MgPbGe2N4 in #8, pressurized to 2.5 GPa / MACE-MPA-0 (machine-learned potential) / volume 13.8 Å³/atom
Zr4NbO10 in Immm / SevenNet-l3i5 (machine-learned potential) / formation energy -3.05 eV/atom
TaReS4 in #187 / rev-vdW-DF2 / density 7.420 g/cm³ / mean distance to the nearest neighbour 2.435 Å / lattice constant a 3.286 Å / lattice constant c 11.86 Å / mean distance from the Ta site to its 6 nearest neighbours 2.467 Å
SrSnRhO4 in #107 / MACE-MPA-0 (machine-learned potential) / lowest optical phonon at the zone centre (negative if imaginary) -129.9 cm⁻¹
HLuO2 in #31 / HSE06@PBE / calculated band gap 6.50 eV
TiMoGe2Si2 in #22 / DFT (PBEsol) (remark: doubtful: it includes the strain energy of another functional's geometry) / formation energy -0.46 eV/atom
SrSnTi2O6 in #123, in the unit cell of SrSnZr2O6 / r2SCAN0 / calculated band gap 3.73 eV
FeOF (iron oxyfluoride) in #31 / r2SCAN meta-GGA / volume 10.9 Å³/atom
K2AgCl3 in #164 / PBE0 / calculated band gap 4.64 eV
IrPt3Si4 in Pm, -1.5% biaxial strain in the (001) plane / DFT (PBE) / lattice constant a 5.458 Å / lattice constant b 3.563 Å / lattice constant c 6.103 Å / density 12.45 g/cm³ / mean distance to the nearest neighbour 2.419 Å / shortest distance from Ir to its first shell of neighbours 2.412 Å
alpha-tin in #227 / rVV10 / Vickers hardness (empirical estimate) 2.782 GPa / longitudinal speed of sound in a polycrystal 3.375 km/s / transverse speed of sound in a polycrystal 1.873 km/s / elastic Debye temperature 185.5 K [observed: Debye temperature = 210 K (gray); Sn (I41/amd): Vickers hardness = 0.05 GPa, longitudinal speed of sound = 3300 m/s (293 K); Sn (β-Sn (white), I41/amd): transverse speed of sound = 1650 m/s (293 K)]
TaWCo6 in #187 / DFT (PBEsol) / density of states within about 0.2 eV of the Fermi level 0.948 states/eV per atom
2H-copper gallium oxide in #194, +2% biaxial strain parallel to (0001) / RPBE (remark: doubtful) / hole mass (harmonic mean over directions) 3.362 m_e
NaCu3Ru2S6 in #12, applied [100]–[010] shear of +2.25% / DFT (PBEsol) / density of states within about 0.4 eV of the Fermi level 0.522 states/eV per atom
MgCu2 in I4/mmm, -3% uniaxial strain along [100] / PBE+D3(BJ) / density of states within about 0.2 eV of the Fermi level 0.309 states/eV per atom / mean Fermi velocity 10.62 10⁵ m/s / uniaxial stress, positive in tension 0.573 GPa
cubic perovskite PbSnO3 in Pm-3m, +2% uniaxial strain along [001] / CHGNet 0.3.0 (machine-learned potential) / volume 14.2 Å³/atom [observed: unstrained PbSnO3 (Fd-3m): volume = 15.39 Å³/atom (diffraction)]
PbCoAsO5 in #12 / PBE+U / lattice constant a 11.96 Å / lattice constant b 5.863 Å / lattice constant c 7.804 Å / β of the conventional cell 116.9 °
InGaTe2 in #23, pressurized to 1 GPa / r2SCAN meta-GGA / lattice constant a 6.939 Å / lattice constant b 8.251 Å / lattice constant c 8.343 Å / density 6.115 g/cm³ / mean distance to the nearest neighbour 2.871 Å / shortest distance from Ga to its first shell of neighbours 2.654 Å
AlSc2InN4 in I4/mmm / DFT (PBEsol) (remark: without LO-TO splitting) / highest zone-center phonon 557 cm-1
zinc-blende ZnS in F-43m, -1% biaxial strain in the (111) plane / DFT (PBE) / lowest optical phonon at the zone centre (negative if imaginary) 265.1 cm⁻¹ / mean electronic relative permittivity 5.915 / long-wavelength refractive index (mean over directions) 2.432 / birefringence (extraordinary less ordinary index) 0.021 [observed: unstrained ZnS (cubic, F-43m): electronic permittivity = 5.13, refractive index = 2.36 (polycrystal, at 600 nm, CVD, hot isostatically pressed, multispectral grade); unstrained ZnS (wurtzite, P63mc): size of the birefringence = 0.004 (single crystal, at 1400 nm)]
Ce2BiO2 in I4/mmm / DFT (PBEsol) / volume 20.2 Å³/atom [observed: volume = 22.35 Å³/atom (diffraction)]
LaSO in Cmce / r2SCAN meta-GGA / longest distance from La to its first shell of neighbours 2.430 Å
MgCdPb2O4 in #99 / r2SCAN+rVV10 / calculated smallest direct gap 1.716 eV
tetragonal perovskite lead titanate, -0.8% [110] uniaxial strain / PET-OMat-S (machine-learned potential) (remark: doubtful: it relaxed to a cell whose proportions differ from the given one's by over 8%) / energy relative to the unstrained cell 0.490 meV/atom / uniaxial stress, positive in tension -1.366 GPa
GaB2As3 in #44, +0.5% biaxial strain parallel to (001) / revPBE / calculated band gap 0.77 eV
FePd in R-3m, at 1.5 GPa / AM05 / magnetic moment 1.58 μB/atom [observed: FePd (disordered fcc, Fm-3m) at ambient pressure: saturation moment per atom = 1.5 μB (298 K, atomically disordered)]
Ni2InAlO5 in #194 / PBE+U / formation energy -1.77 eV/atom
15R-silicon carbide, -1% biaxial strain parallel to (0001) / HSE06 hybrid DFT / calculated smallest direct gap 4.301 eV [observed: unstrained SiC (cubic, F-43m): smallest direct gap = 6.0 eV (300 K)]
GeGa2Te4 in #166 / DFT-LDA / density of states within about 0.2 eV of the Fermi level 0.394 states/eV per atom
CdMnTe2 in #160 / HSE06 hybrid DFT (remark: not the ground state) / largest spin moment on one atom 4.525 μB
NbS2, sheet, +1.5% biaxial strain in its plane / DFT (PBE) / density of states within about 0.2 eV of the Fermi level 0.936 states/eV per atom / energy relative to the unstrained cell 7.105 meV/atom / mean in-plane stress, positive in tension 2.089 N/m
CuI (copper(I) iodide), two-dimensional structure / DFT (PBE) / electron affinity 2.73 eV